DFT results

According to GGA-PBEsol, ZnSe has a mean lattice thermal conductivity at 300 K of 19.15 W/(m K) and a mean lattice thermal conductivity at 300 K with a single isotope of each element of 20.15 W/(m K). As measured, it has a thermal conductivity of 19 W/(m K) (300 K).

According to PET-MAD-S 1.6 (machine-learned potential), BeZnSeTe (P3m1) (under biaxial strain of -0.75% in the (0001) plane) has a mean lattice thermal conductivity at 300 K of 21.19 W/(m K), a lattice thermal conductivity across the c axis at 300 K of 22.94 W/(m K), a lattice thermal conductivity along the c axis at 300 K of 17.68 W/(m K) and a mean lattice thermal conductivity at 300 K with a single isotope of each element of 23.13 W/(m K).